Simulation summary

formula  space group  case  functional  remark  result  experiment
PbCl2  -  Te_Cl center in a sheet, 12.5% Te-doped  RPBE  -  net μ_spin per cell 1 Bohr magnetons; max. atomic spin moment m_s 0.635 Bohr magnetons  -
(110)-oriented cubic MnFe2Si surface  Fm-3m, #225  film thickness 5.8 Å  DFT-LDA  -  surface formation energy 2.88 J m-2  -
trigonal Sc2Ge2Te5  P-3m1, #164  Al_Ge center, 1 in every 8 substituted  rev-vdW-DF2  doubtful: the moment doesn't fit the electron count, so bands are partly filled on this k-mesh  calculated gap between the highest occupied and lowest unoccupied levels 0.000 eV  -
galena (PbS)  -  (001) surface, film thickness 17.7 Å  DFT (PBEsol)  -  ionization energy 4.40 eV  PbS (Fm-3m): ionisation energy = 5 eV (photoemission threshold)
fluorite-type CoSi2  Fm-3m  (110) surface, 9.4 Å film  DFT (PBEsol)  -  average nearest-neighbor distance 2.285 Å; film thickness (nucleus to nucleus) 7.516 Å; smallest interatomic separation 2.280 Å  -
ZrTiSi2  Pmn21  -  DFT (PBEsol)  -  unit-cell parameter a 3.702 Å; cell length b 6.697 Å; c 5.139 Å  -
Zr2InC MAX phase  P63/mmc  -  DFT-LDA  -  density of states within about 0.4 eV of the Fermi energy 0.333 states/eV per atom  -
rhombohedral ordered ZnSn0.5Ge0.5O3  R3, #146  -  DFT-LDA  -  unit-cell parameter a 5.121 Å; c 13.68 Å  -
Cd3Se2Te  P3m1  -  r2SCAN meta-GGA  -  calculated widest DOS gap near the Fermi level E_F 0.563 eV; calculated gap between the highest occupied and lowest unoccupied levels 0.563 eV  -
NiGa2O4  R3m  Fe substituting for Ni (4-fold site), 1 in 4  DFT (PBE)  -  unit-cell parameter a 5.962 Å; c 14.55 Å; ⟨d_NN⟩ (dopant site, 4-fold coordination) 1.950 Å; relative change in volume per atom 0.541 %  -
In  Fm-3m  (311) surface, 9.7 Å film  r2SCAN+D4  -  density of states within about 0.2 eV of the Fermi energy 0.421 states/eV per atom  -
(10-10)-oriented δ-AuSn surface  P6_3/mmc, #194  film thickness 7.5 Å  DFT (PBE)  -  WF 4.14 eV  -
(100)-oriented tetragonal SrCuNiAs2 surface  I-4m2, #119  film thickness 4.1 Å  DFT (PBEsol)  -  WF 3.68 eV  -
cubic Ru2CoSn  Fm-3m, #225  -  DFT (PBEsol)  -  enthalpy of formation 0.16 eV atom⁻¹  -
Ga2SeS  -  sheet  HSE06+D3(BJ)  doubtful  ionization energy 6.68 eV  -
Nb3Te4  P63/m  -  r2SCAN meta-GGA  -  density of states within about 0.4 eV of the Fermi energy 0.395 states/eV per atom  -
monoclinic Bi5SbTe9  Cm, #8  freestanding sheet, 1 ML  rVV10  -  EA 4.63 eV  -
triclinic GeSi2  P1, #1  B_Si center (site 2 of 8), 1 in every 16 substituted  DFT (PBE)  -  unit-cell parameter a 3.846 Å; cell length b 6.424 Å; c 10.22 Å; ⟨d_NN⟩ (dopant site, 4-fold coordination) 2.106 Å; relative change in volume per atom -3.886 %  -
(110)-oriented orthorhombic Al3PN2 surface  Cmc2_1, #36  film thickness 5.0 Å  PBE+D3(BJ)  -  EA 4.03 eV  -
orthorhombic GeSi5  Pmma, #51  As_Si center (site 2 of 5), 1 in every 40 substituted  PET-OMat-S (machine-learned potential)  -  ΔE_sub 0.28 eV  -
β-Co  -  -  DFT (PBEsol)  -  density of states within about 0.2 eV of the Fermi energy 1.144 states/eV per atom; Fermi-surface average of v_F 3.727 10⁵ m/s; DOS spin polarization near E_F -73.64 %; max. atomic spin moment m_s 1.586 Bohr magnetons  Co (cubic close-packed (fcc), nanocrystalline, Fm-3m): ordered moment = 1.8 μB (film, 21.6 nm, for Co, 300 K, SQUID magnetometry)
monoclinic ordered W0.4Mo0.6  C2/m, #12  -  PET-OMAD-S (machine-learned potential)  -  enthalpy of formation 0.00 eV atom⁻¹  -
TiC  -  (001) film, about 11 Å thick, with Nb for the outermost Ti  DFT (PBEsol)  -  WF 3.58 eV  -
orthorhombic Y2Sc2AlPN4  Imm2, #44  -  SCAN  -  calculated minimum direct band gap 0.518 eV  -
trigonal ordered WS0.25Se1.75  P3m1, #156  neutral S_i center, 36-atom simulation cell, with respect to the elemental phases  rev-vdW-DF2  -  ΔE_f 1.29 eV  -
AgP2BiSe6  R-3  sheet, 1 layer  PET-OMat-S+D3(BJ) (machine-learned potential)  -  cleavage energy 0.34 J m-2  -
trigonal PtCu2  P-3m1, #164  Fe_Pt center, 1 in every 9 substituted  DFT (PBE)  -  unit-cell parameter a 2.683 Å; c 6.400 Å; ⟨d_NN⟩ (dopant site, 12-fold coordination) 2.661 Å; relative change in volume per atom -1.023 %  -
rhombohedral InGaNAs  R3m, #160  -  DFT (PBEsol)  -  density of states within about 0.2 eV of the Fermi energy 0.311 states/eV per atom  -
orthorhombic ordered Ta0.25Nb0.75N  Pmm2, #25  neutral Vac_Nb center (site 1 of 3), 32-atom simulation cell, with respect to the elemental phases  DFT-LDA  doubtful: it includes the strain energy of another functional's geometry  ΔE_f 2.54 eV  -
In2YAlN4  P3m1  neutral Al vacancy, under +1.5% of biaxial strain in the (0001) plane (on the ordered crystal's own axes), 32-atom cell, from the pure elements  PET-OMat-S (machine-learned potential)  -  ΔE_f 6.74 eV  -
InAl5P6  P1  Ga substituting for Al (site 1 of 5), 1 in 10  MACE-MPA-0+D3(BJ) (machine-learned potential)  -  ΔE_sub 0.39 eV  -
(11-20)-oriented rhombohedral AlBiO3 surface  R-3, #148  film thickness 7.6 Å  r2SCAN meta-GGA  -  EA 3.03 eV  -